Calculated properties

1. NiTa3Si4 (Pm): DFT (PBEsol) average volume per atom 14.4 A^3/atom
2. Cr9Na2O19 (C2/m): DFT (r2SCAN) net spin moment 0.60 μ_B/atom
3. InScN2 (P-3m1): DFT (PBEsol) calculated minimum direct band gap 1.080 eV
4. GeBiSbS4, sheet: DFT (PBE) calculated energy gap 1.01 eV
5. AlFe3H (Pm-3m), uniaxially strained by -2.4% along [110]: DFT (PBEsol) density 6.817 g/cc, average nearest-neighbor distance 1.948 Å, minimum distance from Al to its nearest neighbors 2.508 Å, maximum first-shell bond length around aluminum 2.576 Å, mean lateral strain ε_lat 0.811 %
6. BiCuF4 (R-3m): DFT (r2SCAN) (remark: doubtful) hole effective mass m_h* harmonically averaged over directions 6.665 m₀
7. NaSbSe2 (R-3m): SevenNet-0 (machine-learned potential) elastic constant C44 17.28 GPa, VRH Poisson's ratio 0.303, polycrystalline P-wave velocity 3.561 km s⁻¹, v_t (polycrystal) 1.892 km s⁻¹, Debye temperature from elastic constants 210.8 K
8. CuAu-type BiLi, uniaxially strained by +1.6% along [100]: DFT (PBEsol) maximum first-shell bond length around lithium 3.383 Å
9. NiCo3Si8 (C2/m), uniaxially strained by +2% along [100]: PET-OMat-S (machine-learned potential) elastic strain energy 2.547 meV per atom, σ_uniaxial (tensile > 0) 3.039 GPa
10. Nb3TiCN3 (P4/mmm), ε_biax = +2% in the (001) plane: DFT (PBEsol) mean biaxial stress (tension positive) 12.37 GPa
11. Fe2GeSi (P-6m2), ε_biax = +1% in the (0001) plane: DFT (PBEsol) perpendicular strain ε_⊥ along the (0001) normal -0.628 %
12. InEuO2Cl (Cmcm): PBE+U unit cell dimension a 6.120 Å, b lattice parameter 11.75 Å, lattice parameter c 6.047 Å
13. GaCuOTe (R3m), under 2 GPa: DFT (LDA) (remark: doubtful) ⟨v_F⟩ 5.795 10⁵ m/s
14. double perovskite AgCs2AsBr6: DFT (PBEsol) conduction-band effective mass 0.25 m₀
15. Al5P3As2 (I-4m2): DFT (PBEsol) compression modulus 81 GPa
16. In2PAs (P-4m2), strained +3.6% in shear between [110] and [001]: PET-OMAD-S (machine-learned potential) (remark: without LO-TO splitting) top zone-centre optical mode 300 cm⁻¹
17. Hf2Zr3N5 (R-3m): DFT (PBEsol) (remark: doubtful: it includes the strain energy of another functional's geometry) E_f -1.96 eV atom⁻¹
18. Pb2BaS3 (P-3m1): PET-OMat-S (machine-learned potential) compression modulus 47 GPa
19. Bi2SbS3 (P-3m1): DFT (r2SCAN) density 7.245 g/cc, average nearest-neighbor distance 2.921 Å, unit cell dimension a 4.435 Å, lattice parameter c 8.555 Å, mean S-site bond distance (CN = 6) 2.931 Å
20. NbTaP2 (P-6m2): PET-MAD-S 1.6 (machine-learned potential) (remark: without LO-TO splitting) top zone-centre optical mode 413 cm⁻¹
21. NaCl-type CdSe: SevenNet-l3i5 (machine-learned potential) G_Hill 27.13 GPa, Young's modulus (Voigt–Reuss–Hill average) 71.39 GPa, elastic constant C11 102.6 GPa, elastic constant C12 45.59 GPa, elastic constant C44 26.23 GPa, VRH Poisson's ratio 0.316; vs measured: CdSe (P63mc): shear modulus = 15.29 GPa (polycrystal, 295 K, from pulse-echo speeds of sound), Young's modulus = 41 GPa (polycrystal, 298 K), Poisson's ratio = 0.37
22. Bi2AlGa (P-4m2): WC (remark: doubtful) elastic constant C44 21.96 GPa, VRH Poisson's ratio 0.309, polycrystalline P-wave velocity 3.202 km s⁻¹, v_t (polycrystal) 1.683 km s⁻¹, Debye temperature from elastic constants 176.8 K
23. SnZrPb2O6 (P4/mmm), under 4 GPa: DFT (r2SCAN) (remark: doubtful) hole effective mass m_h* harmonically averaged over directions 0.519 m₀
24. cubic TiSrO3, under 8 GPa: PET-MAD-S 1.6 (machine-learned potential) average volume per atom 11.4 A^3/atom; vs measured: TiSrO3 (Pm-3m) at ambient pressure: volume = 11.91 Å³/atom (diffraction)